intermetallic SrNbIr (100) (P4/nmm, No. 129), 9.1 Å film
functional: r2SCAN+D3(BJ)
E_vac − EF: 3.21 eV

AlB2-type HfB2 (P6/mmm)
functional: r2SCAN
lattice parameter along the a axis: 3.136 Å
lattice parameter c: 3.480 Å
expt.: a = 3.142, c = 3.476 Å

intermetallic PtCu6 (R-3m, No. 166), Au_Pt defect, 1 in 4
functional: r2SCAN
density of states N(E) averaged over approximately EF ± 0.4 eV: 0.288 states/eV per atom

TiNiAl6 (C2/m), (010) surface, 5.9 Å film
functional: PBEsol
density of states N(E) averaged over approximately EF ± 0.2 eV: 0.652 states/eV per atom

intermetallic CoPt, film with its surfaces parallel to the (001) planes, about 7 Å thick, with Ni for the outermost Pt
functional: r2SCAN
net magnetization: 1.33 Bohr magnetons per atom

copper mercury gallium telluride (CuHg2GaTe4) (I-42m, No. 121), Ag_Cu defect, 1 in 4
functional: r2SCAN+rVV10
substitution energy: 0.05 eV

intermetallic NaIn3 (Pm-3m, No. 221), neutral V_In defect, 32-atom cell
functional: HSE06
density of states N(E) averaged over approximately EF ± 0.4 eV: 0.354 states/eV per atom

Sr2NiO3Cl (P4/nmm, No. 129)
functional: r2SCAN
lattice parameter along the a axis: 3.823 Å
lattice parameter c: 14.64 Å
ρ: 4.926 g/cc
avg. NN distance rNN: 2.232 Å
closest atom–atom distance: 1.902 Å
expt.: a = 3.856, c = 14.432 Å (powder, synchrotron X-ray diffraction)

AgGaP2Se5S (P1)
functional: HSE06+D3
ρ: 4.689 g/cc
avg. NN distance rNN: 2.253 Å
lattice parameter along the a axis: 6.287 Å
b: 6.305 Å
lattice parameter c: 7.134 Å
nearest-neighbor distance averaged over S atoms: 2.020 Å

intermetallic NiAgCu2 (I4/mmm, No. 139), neutral H_i defect, 32-atom cell, from the pure elements
functional: PBEsol
ΔEf: 0.06 eV

palladium nickel germanide (PdNiGe) (P4/nmm, No. 129)
functional: PBEsol
density of states N(E) averaged over approximately EF ± 0.4 eV: 0.223 states/eV per atom

ScCuOS (11-20) (R-3m, No. 166), 5.4 Å film
functional: LDA
valence band maximum below the vacuum level: 4.56 eV

Sc8Ag3AuHg2Al2 (Cm, No. 8)
functional: HSE06
cell volume per atom: 20.4 Å3/atom

Ba2IrMnO6 (Fm-3m), neutral Mn vacancy, 40-atom cell
functional: PBEsol
remark: doubtful: the cells may be in different spin or electronic states, so their differences needn't come from the stated change
density of states N(E) averaged over approximately EF ± 0.4 eV: 0.544 states/eV per atom
spin polarization P close to the Fermi level: 18.63 %
total spin moment per cell: 4.174 μ_B

intermetallic W6Mo (Fmmm, No. 69)
functional: PET-OMat-S (machine-learned potential)
incompressibility: 287 GPa

intermetallic TiCo2Sn (110) (P4/mmm, No. 123), 8.7 Å film
functional: PET-OMat-S (machine-learned potential)
surface energy per unit area: 1.03 J/m^2

α-mercuric sulfide, Na_Hg defect, 1 in 12
functional: HSE06
calculated largest energy gap near the Fermi level: 1.925 eV
calculated highest occupied to lowest unoccupied eigenvalue gap: 0.000 eV
expt.: undoped HgS (cinnabar (alpha), P3121): band gap = 2.1 eV (direct)

In2Al5As4Sb3 (Cm), neutral As-on-Al antisite (site 4 of 5), 42-atom cell, from the pure elements
functional: PBEsol
ΔEf: 1.74 eV

Fe4Pt2Pd3 (C2/m)
functional: PBEsol
net magnetization: 1.50 Bohr magnetons per atom

Cd2HgS2Te (Imm2, No. 44)
functional: HSE06
calculated largest energy gap near the Fermi level: 0.894 eV
calculated highest occupied to lowest unoccupied eigenvalue gap: 0.894 eV

strontium cobalt ruthenium germanide (SrCoRuGe2) (I-4m2, No. 119)
functional: r2SCAN
lattice parameter along the a axis: 4.153 Å
lattice parameter c: 10.67 Å

scandium telluride (Sc5Te2) (Cmcm, No. 63), neutral V_Te defect (site 1 of 2), 28-atom cell, Sc-rich
functional: PBEsol
remark: doubtful: it relaxed to a cell whose proportions differ from the given one's by over 8%
ΔEf: 1.43 eV

TaSnS4 (P21/m)
functional: rVV10
calculated Eg: 0.00 eV

tricalcium dinitride (Ca3N2) (C2/m, No. 12), (001) facet, 15.1 Å film
functional: HSE06
valence band maximum below the vacuum level: 2.72 eV

iron cobalt tin nitride (Fe2CoSnN) (P4/mmm, No. 123), neutral N_Sn defect, 30-atom cell, from the pure elements
functional: SevenNet-l3i5 (machine-learned potential)
ΔEf: 1.94 eV

intermetallic Ta5RhPt4 (101) (P4/mmm, No. 123), 11.1 Å film
functional: PBEsol
E_vac − EF: 4.72 eV

L12 Pt3Sn (111), 4.6 Å film
functional: r2SCAN
surface energy per unit area: 1.38 J/m^2

intermetallic LaScPt2Zn (100) (I-4m2, No. 119), 8.1 Å film
functional: PBEsol
surface energy per unit area: 1.32 J/m^2

intermetallic YZr3Al8 (R3m, No. 160), neutral V_Zr defect (next to 12 Al, 3 Y and 1 Zr), 36-atom cell
functional: PBEsol
density of states N(E) averaged over approximately EF ± 0.4 eV: 0.356 states/eV per atom

Pt3S4Te2 (010) (C2/m, No. 12), 11.3 Å film
functional: mBEEF
density of states N(E) averaged over approximately EF ± 0.2 eV: 0.378 states/eV per atom

Ta2Nb4As3P3 (Cm, No. 8), Mo_Nb defect (site 1 of 4), 1 in 12
functional: r2SCAN
lattice parameter along the a axis: 12.05 Å
b: 3.409 Å
lattice parameter c: 10.10 Å
⟨dNN⟩ (dopant site, 6-fold coordination): 2.550 Å
volume change per atom: -0.539 %

intermetallic LaPtAuGa2 (P4/nmm, No. 129)
functional: HSE06
remark: doubtful
density of states N(E) averaged over approximately EF ± 0.2 eV: 0.424 states/eV per atom